formula & space group & case & functional & computed band gap E$_{g}$ [eV] & experiment \\
\hline
Ga2Al2Sb3As & R3m & +0.5% biaxial strain in the (11-20) plane & HSE06@PBE & 0.84 & - \\
SnSiO$_{4}$ & #3 & under 1.5 GPa & r²SCAN & 2.86 & - \\
Rb$_{3}$Bi & #225 & under 2 GPa & LDA & 0.36 & - \\
GaAlN$_{2}$ & #156 & +1.5% biaxial strain parallel to (0001) & HSE06@PBE & 3.61 & - \\
calcium hydride & #225 & under 4.5 GPa & vdW-DF-C09 & 0.00 & - \\
indium monotelluride & - & two-dimensional crystal, using the InSe cell parameters & LDA & 0.99 & - \\
lutetium tantalate & #115 & under 4.5 GPa & PBE & 2.05 & - \\
B2 ZrRh & - & - & SCAN & 0.00 & ZrRh (phase not stated): band gap 0 eV (a metal, no gap) \\
CuNbO$_{3}$ & #167 & -1% biaxial strain parallel to (0001) & LDA+SOC & 0.34 & unstrained CuNbO3 (C2/m): band gap 1.89 eV (powder, diffuse reflectance) \\
ZrPtSi2 & Pmn21 & - & vdW-DF-cx & 0.00 & - \\
MgZnTe2 & R3m & -1% uniaxial strain along [11-20] & HSE06@PBE & 2.15 & - \\
cubic perovskite CsCdF3 & Pm-3m & -2% biaxial strain in the (001) plane & HSE06@PBE & 5.22 & - \\